Task: estimate the DFT-LDA result for Ca2SeTe (space group P-6m2).
Answer: cell volume per atom 33.6 Å³/atom

Q: What does HSE06+D3(BJ) give for Sb3AsO4F4 (space group P1)?
A: The theoretical E_gap is 4.62 eV.

Task: estimate the AM05 result for Sn3Ge4C (space group P3m1, no. 156).
Answer: electronic density of states near the Fermi level (within about 0.2 eV) 0.128 states/eV per atom

Task: estimate the r²SCAN result for BaSn2O3 (space group C2/c).
Answer: E_f -1.97 eV per atom

Q: What does r2SCAN+rVV10 give for BaReN3 (space group Cmcm, no. 63)?
A: The E_f is -0.49 eV per atom.

Task: estimate the r²SCAN result for Ba2Sb2S5 (space group P21/c).
Answer: E_f -1.33 eV per atom

Q: What does DFT-LDA give for AuAlTe2 (space group I-42d, no. 122) (remark: doubtful: the gap is so narrow that the bands may be inverted)?
A: The electron band mass is 0.04 mₑ.

Q: What does CHGNet 0.3.0 (machine-learned potential) give for SrLu2S2H4 (space group I4/mmm, no. 139) (+1% [100] uniaxial strain, lateral dimensions fixed)?
A: The lowest optical phonon frequency at Γ (imaginary shown as negative) is -127.0 cm-1.

Q: What does MEAM (force field) give for MoPt2-type VPt2?
A: The lowest optical phonon frequency at Γ (imaginary shown as negative) is 109.8 cm-1.

Task: estimate the r2SCANh result for Ca4N2BrI (space group R-3m, no. 166).
Answer: theoretical E_gap 3.41 eV

Q: What does r²SCAN give for CaZnOS (space group P63mc) (+1.5% uniaxial strain along [11-20])?
A: The a-axis lattice constant is 3.752 Å, the lattice constant c is 11.28 Å, the D_calc is 3.673 g/cc, the mean nearest-neighbour (NN) spacing is 2.106 Å, the d_min(O–first shell) is 1.898 Å and the longest O bond length in the first coordination shell is 1.898 Å.
Experimentally, unstrained CaZnOS (P63mc) has a = 3.757, c = 11.404 Å. Experimentally, unstrained CaZnOS (hexagonal, P63mc) has a density of 3.66 g/cm³ (calculated from lattice parameters).

Q: What does r²SCAN give for SrCuSF (space group P4/nmm)?
A: The cell volume per atom is 16.8 Å³/atom.
In the lab, it shows a volume of 16.94 Å³/atom (diffraction).

Task: estimate the WC result for BaMgCu2P2 (space group P-3m1).
Answer: theoretical E_gap 0.00 eV

Q: What does HSE give for Mg2SeTe (space group R-3m, no. 166)?
A: The E_f is -1.15 eV per atom.

Task: estimate the PET-OMAD-S (machine-learned potential) result for In3AlP4 (space group I-42m) (-1.6% biaxial strain in the (100) plane).
Answer: cell volume per atom 23.7 Å³/atom

Task: estimate the r2SCAN+D3(BJ) result for TaMo3Se7Te (space group P3m1, no. 156) (4.5 GPa).
Answer: a-axis lattice constant 3.319 Å, lattice constant c 24.95 Å, D_calc 8.018 g/cc, mean nearest-neighbour (NN) spacing 2.539 Å, d_min(Se–first shell) 2.503 Å and longest Se bond length in the first coordination shell 2.555 Å

Q: What does HSE give for HfZr2As4 (space group I-42d, no. 122)?
A: The cell volume per atom is 19.1 Å³/atom.

Q: What does MACE-MPA-0 (machine-learned potential) give for PdSn (space group Pnma, no. 62)?
A: The cell volume per atom is 19.9 Å³/atom.
When it is measured, the volume is 18.74 Å³/atom (diffraction).

Q: What does PET-OMat-S (machine-learned potential) give for Rb5AuI4 (space group I4/mmm) (+0.5% biaxial strain in the (001) plane)?
A: The E(ε) − E(0) is 0.183 meV/atom and the average in-plane stress (tensile positive) is 0.113 GPa.

Q: What does GGA-PBEsol give for Cs3KLi2P2 (space group Pm, no. 6) (+2.25% shear deformation between [001] and [010]) (remark: doubtful)?
A: The static dielectric constant is 15.6.

Task: estimate the GGA-PBEsol result for AuGaSn (space group F-43m).
Answer: cell volume per atom 21.8 Å³/atom

Task: estimate the rVV10 result for AlBiCl6 (space group P312, no. 149).
Answer: electron band mass 1.29 mₑ

Task: estimate the PBEsol+D3 result for CdHgSe2 (space group Cm, no. 8) (+1.5% (001) biaxial strain).
Answer: E(ε) − E(0) 1.617 meV/atom and average in-plane stress (tensile positive) 0.570 GPa

Q: What does GAM give for Co2Al2PbSi (space group Imma, no. 74)?
A: The cell volume per atom is 15.2 Å³/atom.

Task: estimate the GGA-PBEsol result for wurtzite-kesterite copper zinc silicon sulfide (+0.75% (001) biaxial strain).
Answer: cell volume per atom 17.7 Å³/atom
In experiments on unstrained Cu2ZnSiS4 (Pmn21), the volume is 18.26 Å³/atom (296 K, diffraction).

Task: estimate the r²SCAN result for Ag2CdSnSe2Te2 (space group Fmm2).
Answer: cell volume per atom 30.9 Å³/atom

Task: estimate the PET-OMat-S (machine-learned potential) result for Ta4W5 (space group P-3m1, no. 164).
Answer: E_f -0.10 eV per atom

Task: estimate the SevenNet-l3i5 (machine-learned potential) result for Cu2InGaSe2O2 (space group Fmm2, no. 42).
Answer: lowest optical phonon frequency at Γ (imaginary shown as negative) -46.16 cm-1

Q: What does r²SCAN give for Hg2AgAlTe4 (space group I-42m, no. 121)?
A: The K0 is 43 GPa.

Q: What does HSE give for MgTiPdIn (space group F-43m) (remark: without LO-TO splitting)?
A: The highest Γ-point phonon frequency is 258 cm-1.

Task: estimate the OFR2 result for Y2MoNbSi2 (space group P-4m2, no. 115) (remark: doubtful).
Answer: E_f -0.66 eV per atom

Task: estimate the r²SCAN result for Ta2NiAl3 (space group P63/mmc, no. 194) (20 GPa).
Answer: phonon resistivity ρph perpendicular to c at T = 300 K 22.87 micro-ohm cm, phonon contribution to the c-axis resistivity at 300 K 6.336 micro-ohm cm, e-ph coupling constant 0.119 and mean free path le of conduction electrons at 300 K 18.65 nm